Calculated properties

According to AM05, FePd in Pm-3m (at 1.5 GPa) (remark: not the ground state) has a total magnetic moment per atom of 1.69 μB per atom. Experiment gives Fe0.5Pd0.5 (alloy, Fm-3m) at ambient pressure a saturation moment per atom of 1.604 μB.
According to GGA-PBE, ZrV₂P₁₂ in No. 15 has a total magnetic moment per atom of 0.00 μB per atom.
At the LAK level, Co3PdNi3 in R3 shows a total magnetic moment per atom of 1.17 μB per atom.
At the GGA-PBE level, L12 Ni3Fe in Pm-3m shows a total magnetic moment per atom of 1.18 μB per atom. Experiment gives it a saturation moment per atom of 1.2 μB (Cu3Au type, 0 K, ordered state).
According to revPBE, MnNiAl in No. 194 (uniaxial strain ∥ [1-100]: +1%) has a total magnetic moment per atom of 1.09 μB per atom.
According to r²SCAN, Cs2Rb4Mn2O5 in C2/m has a total magnetic moment per atom of 0.00 μB per atom.
According to GGA-PBE, V₂CoBC in No. 58 has a total magnetic moment per atom of 0.00 μB per atom.
According to GGA-PBE, Mo2Ti2CN3 in P3m1 has a total magnetic moment per atom of 0.15 μB per atom.
According to PW91, spinel Co₃O₄ (biaxially strained by +2.4% in the (111) plane, cell otherwise fixed) has a total magnetic moment per atom of 0.00 μB per atom.
At the DFT-LDA level, LaTiO₃ in No. 164 shows a total magnetic moment per atom of 0.00 μB per atom. Experimentally, LaTiO3 (phase not stated) has a saturation moment per atom of 0.0014 μB (4.2 K, weak ferromagnet).
According to GGA-PBE, MnFe₂ in No. 69 ((010) plane strained biaxially by -0.8%) has a total magnetic moment per atom of 1.71 μB per atom.
At the r²SCAN level, TlMnZr2F11 in C2/m shows a total magnetic moment per atom of 0.33 μB per atom.